1. C15 TiCr2, under biaxial strain of -1.5% in the (001) plane: MACE-MPA-0 (machine-learned potential) lowest zone-center optical phonon frequency (negative if imaginary) 177.4 cm⁻¹
2. Na2LiBrI2 (Cmcm): AM05 mean electronic dielectric constant ε_∞ 3.398, zero-frequency electronic refractive index (directional average) 1.843
3. ScBiS3 (R3c): r2SCAN lowest zone-center optical phonon frequency (negative if imaginary) 49.85 cm⁻¹, mean electronic dielectric constant ε_∞ 9.256, zero-frequency electronic refractive index (directional average) 3.042
4. cinnabar-type mercury selenide: rev-vdW-DF2 volume per atom 26.8 Å³ per atom; vs experiment: HgSe (F-43m): volume 27.98 Å³/atom (diffraction)
5. In2SnBi2 (C2/m), under biaxial strain of +1% in the (100) plane: HSE06 (remark: doubtful) N(E) within ~0.2 eV of E_F 0.383 states/eV per atom
6. rubidium dibromoiodide (R-3m): HSEsol single-crystal elastic constant C13 5.67 GPa, single-crystal elastic constant C33 18.60 GPa, single-crystal elastic constant C44 5.73 GPa, Hill-averaged Poisson ratio 0.329, longitudinal acoustic velocity (polycrystalline average) 1.951 km s⁻¹, transverse elastic wave velocity in the polycrystal 0.985 km s⁻¹
7. aluminum diboride (P6/mmm), uniaxial strain ∥ [0001]: +0.5%: HISS N(E) within ~0.2 eV of E_F 0.103 states/eV per atom, strain energy per atom 0.349 meV atom⁻¹, uniaxial stress (+ tensile, − compressive) 2.366 GPa
8. Ca2O2BrCl (C2/m): MACE-MPA-0+D3(BJ) (machine-learned potential) arithmetic mean of the Voigt and Reuss shear moduli 16.32 GPa, E_VRH 41.18 GPa, highest phonon frequency at q = 0 for the cell used in the calculation 953.0 cm⁻¹, enthalpy of mixing ΔH_mix from the C2/m end members CaOCl and CaOBr -0.091 meV atom⁻¹, Hill-averaged Poisson ratio 0.262
9. GaAl2P3 (I-4m2), under biaxial strain of -2% in the (001) plane: PBEsol+D3(BJ) theoretical energy band gap 1.23 eV
10. SrPdZn (P-6m2): PBEsol bulk modulus B 55 GPa
11. Zn5Se2Te3 (R3m): PBEsol (remark: doubtful) lattice thermal conductivity κ_L along c at 300 K 7.791 W m⁻¹ K⁻¹, mean electronic dielectric constant ε_∞ 8.689, zero-frequency electronic refractive index (directional average) 2.948
12. Fe4AsP3Te4 (P1): PBEsol volume per atom 16.4 Å³ per atom
13. CsKTa2O6 (Fm-3m): HSE06 ΔH_f -2.59 eV/atom
14. coesite (silica), under biaxial strain of +1% in the (010) plane: r2SCAN static k value 5.0; vs experiment: unstrained SiO2 (amorphous, fused quartz): static permittivity 3.78 (at 1 kHz)
15. MgRuGe2O6 (C2/m): LDA N(E) within ~0.2 eV of E_F 0.185 states/eV per atom
16. SrAl2GaGe (Imm2): r2SCAN density 4.309 g/cc, mean NN distance 2.725 Å, a-axis length 4.368 Å, lattice parameter b 4.765 Å, lattice parameter c 10.51 Å, avg. 1NN shell distance (Al site) 2.638 Å
17. Nb4Cu (Fmmm), on the lattice of Nb4Au: r2SCAN theoretical energy band gap 0.00 eV
18. Sc2S (P4/nmm), under biaxial strain of +1.5% in the (100) plane, other dimensions fixed: HSE06 lowest zone-center optical phonon frequency (negative if imaginary) 114.5 cm⁻¹
19. Lu2TeH4 (R-3m): LDA theoretical energy band gap 0.22 eV
20. Cd2AsP3 (C2): B1WC (remark: doubtful: it includes the strain energy of another functional's geometry) enthalpy of mixing ΔH_mix from the I4122 end members CdAs2 and CdP2 11.51 meV atom⁻¹
21. Ga2AlP3 (I-4m2), at 6 GPa: r2SCAN theoretical smallest direct gap 2.012 eV
22. SrBiBS4 (C2/m): r2SCAN+D3(BJ)-ATM mean electronic dielectric constant ε_∞ 6.135, zero-frequency electronic refractive index (directional average) 2.477
23. Pb2S3 (C2/m): rVV10 volume per atom 28.4 Å³ per atom
24. Be2Si2P3Sb (C2): optB88-vdW directionally averaged hole effective mass (harmonic mean) 0.295 m0
25. In3GaB2As6 (P3m1): MACE-MPA-0 (machine-learned potential) (remark: without LO-TO splitting) highest optical phonon frequency at Γ 493 cm⁻¹
26. Be3CdS2Se2 (R3m): r2SCAN density 4.114 g/cc, mean NN distance 2.194 Å, a-axis length 3.679 Å, lattice parameter c 37.35 Å, ⟨d⟩ from the Cd site to its 4 NNs 2.565 Å
27. WZnAl2 (I-4m2): HSE06 single-crystal elastic constant C44 117.5 GPa, Hill-averaged Poisson ratio 0.205, longitudinal acoustic velocity (polycrystalline average) 6.021 km s⁻¹, transverse elastic wave velocity in the polycrystal 3.668 km s⁻¹, Debye temperature from elastic constants 493.7 K
28. SiGe (P-3m1): GFN1-xTB (tight binding) volume per atom 23.1 Å³ per atom
29. NaCuHgGeSSe3 (P1): LDA (remark: doubtful: the gap is so narrow that the bands may be crossed or inverted) theoretical smallest direct gap 0.045 eV
30. MgZnSe2 (R3m): r2SCAN a-axis length 4.099 Å, lattice parameter c 20.15 Å, density 4.207 g/cc, mean NN distance 2.483 Å, shortest bond length from Mg to its first coordination sphere 2.532 Å, longest Mg–X distance (X = first-shell neighbor) 2.576 Å
31. Cs2AgIrCl6 (P-3m1): PET-OMAD-S (machine-learned potential) single-crystal elastic constant C44 0.91 GPa, Hill-averaged Poisson ratio 0.316, longitudinal acoustic velocity (polycrystalline average) 1.787 km s⁻¹, transverse elastic wave velocity in the polycrystal 0.927 km s⁻¹, Debye temperature from elastic constants 100.5 K
32. CsInCl2 (C2/c): PBEsol lowest zone-center optical phonon frequency (negative if imaginary) 28.12 cm⁻¹, mean electronic dielectric constant ε_∞ 3.592, zero-frequency electronic refractive index (directional average) 1.895